First-principles data

Compound  Space group  Case  Theory  Result  experiment
NaBeP  P4/nmm, tetragonal  -  AK13  electron effective mass m* 0.48 m₀  -
HfZrTa2Ge2  I4mm, tetragonal  uniaxial strain ∥ [110]: +1%, transverse dimensions constant  r2SCAN  near-Fermi-level density of states (DOS, window half-width ≈ 0.2 eV) 0.404 states/eV per atom; strain energy Es 2.042 meV per atom; σ (uniaxial, tension positive) 3.404 GPa  -
Sr2AgAu4Sb3  P-4m2  -  r2SCAN+SOC  formation energy from the elements -0.58 eV/atom  -
NaSr2AcTe2Se2  P2/m, monoclinic  +3% [010] uniaxial strain  LAK  strain energy Es 5.752 meV per atom; σ (uniaxial, tension positive) 1.743 GPa  -
Ga2AlB2N5  Cm, monoclinic  -  HSE06  electron effective mass m* 0.39 m₀  -
gamma-Mg2GeO4  -  (001) plane strained biaxially by -2%  r2SCAN  volume 9.8 Å³ per atom  unstrained Mg2GeO4 (Fd-3m): volume 10.01 Å³/atom (diffraction)
YAgS2  P2/m  -  WC  mh* (harmonic average over directions) 0.391 m₀  -
Cd4BeTe5  R3m, rhombohedral  uniaxial strain ∥ [0001]: +2%, transverse dimensions constant  PBEsol  strain energy Es 3.131 meV per atom; σ (uniaxial, tension positive) 1.566 GPa  -